At the r2SCAN meta-GGA level, CaScRh2 (P4/mmm) shows a heat of formation of -0.72 eV per atom.
At the r2SCAN meta-GGA level, RuMnSr2O6 (I4/m) shows a heat of formation of -2.33 eV per atom.
According to r2SCANh, Ruddlesden–Popper Ti2Sr3O7 (I4/mmm) has a heat of formation of -3.42 eV per atom.
According to optB86b-vdW, Sn5SbTe4 (I4/mmm) has a heat of formation of -0.23 eV per atom.
At the r2SCAN+U level, Na2MnS2O8 (C2/c) shows a heat of formation of -1.96 eV per atom. Experiment gives Na2MnS2O8 (phase not stated) a formation enthalpy of -585.5 kcal/mol, or -1.953 eV/atom (298 K).
At the r2SCAN+U level, MnMgGe2O6 (R3) shows a heat of formation of -2.21 eV per atom.
According to r2SCAN meta-GGA, Al8Ag4Ca (I4/mmm) has a heat of formation of -0.13 eV per atom.
According to r2SCAN+rVV10, YBCO (Ba2YCu3O7) has a heat of formation of -2.12 eV per atom. Measurements on Ba2YCu3O7 (Pmmm) find a formation enthalpy of -2660 kJ/mol (solution calorimetry).
At the r2SCAN meta-GGA level, Ru3Rh7 (C2/m) shows a heat of formation of 0.03 eV per atom.
At the r2SCAN+rVV10 level, Cu3AsS4 (Pmn21) shows a heat of formation of -0.28 eV per atom. When Cu3AsS4 (Pmn21) is measured, the formation enthalpy is -172.2 kJ/mol, or -0.2231 eV/atom (powder, 298 K, EMF).
At the r2SCAN+rVV10 level, CaBi2Ta2O9 (Cmc21) shows a heat of formation of -2.66 eV per atom.
According to r2SCAN meta-GGA, Nb2Se3 (P21/m) has a heat of formation of -1.00 eV per atom.
According to r2SCAN+rVV10, ScRh6P4 (P-6) has a heat of formation of -0.96 eV per atom.
At the r2SCAN meta-GGA level, SnLi2TeO6 (Pnn2) shows a heat of formation of -1.75 eV per atom.
According to r2SCAN meta-GGA, Sn2Pd8Ge (P4/mmm) has a heat of formation of -0.51 eV per atom.
At the r2SCAN meta-GGA level, Ir8Fe (I4/mmm) shows a heat of formation of -0.03 eV per atom.